HSE06@PBE gives Li3AsO4 in Pmn21 (+1.2% uniaxial strain along [001]) a theoretical band gap of 6.13 eV. HSE06@PBE gives Pb2WMoO8 in I-4 (+3% biaxial strain in the (100) plane) (remark: doubtful: the step to a band edge, which was taken from another method's bands, may not hold here) a theoretical band gap of 4.42 eV. r2SCAN+rVV10 predicts that alpha-tin selenide in Pnma (+2.4% shear strain between [001] and [100]) (remark: doubtful) has a theoretical band gap of 1.01 eV. As measured, unstrained SnSe (orthorhombic GeS type, Pnma) has a band gap of 0.9 eV. GGA-PBE predicts that LiFe6SnGe3 in R3m has a theoretical band gap of 0.00 eV.